Simulation summary

MgInVCl6 (space group P312), (11-20) surface, 9.5 Å film; optB88-vdW; magnetic moment: 0.22 μB/atom
Mn2Fe5Al (space group I4/mmm), (100) surface, 3.9 Å film; DFT (PBEsol) (remark: doubtful); magnetic moment: 1.17 μB/atom
fct FePt; DFT (PBEsol); magnetic moment: 1.59 μB/atom [measured: net moment = 1.7 μB/atom]
cubic CoV (space group Pm-3m, #221); N12; magnetic moment: 0.89 μB/atom
YZrAs, slab cut parallel to the (100) plane, roughly 8 angstroms thick, using the ordered phase's crystallographic axes, outermost yttrium atoms replaced by dysprosium; DFT (PBEsol); magnetic moment: 0.92 μB/atom
Co3NiSiGe (space group Pmn21), (100) surface, 5.5 Å film; DFT (PBEsol); magnetic moment: 0.40 μB/atom
orthorhombic KSmF4 (space group Pnma, #62); hybrid DFT (HSE06); magnetic moment: 0.83 μB/atom
orthorhombic Rh6NiAl5 (space group Cmmm, #65), (010)-oriented surface, 6.3 Å thin film; HISS; magnetic moment: 0.17 μB/atom